Computed values

crystal	symmetry	case	functional	result	measured
LiGaS2	P3m1	neutral S vacancy (next to 1 Ga and 3 Li), 36-atom cell	HSEsol	computed largest spacing between adjacent energy levels near the Fermi level 2.126 eV; computed energy separation between the highest filled and lowest empty states 2.126 eV	undoped LiGaS2 (Pna21): band gap 3.93 eV (300 K, optical absorption)
Mo3C2P	No. 155	neutral missing Mo atom, 24-atom simulation cell	DFT-r2SCAN	mean density of states in a window of roughly ±0.4 eV centred on EF 0.368 states/eV per atom	-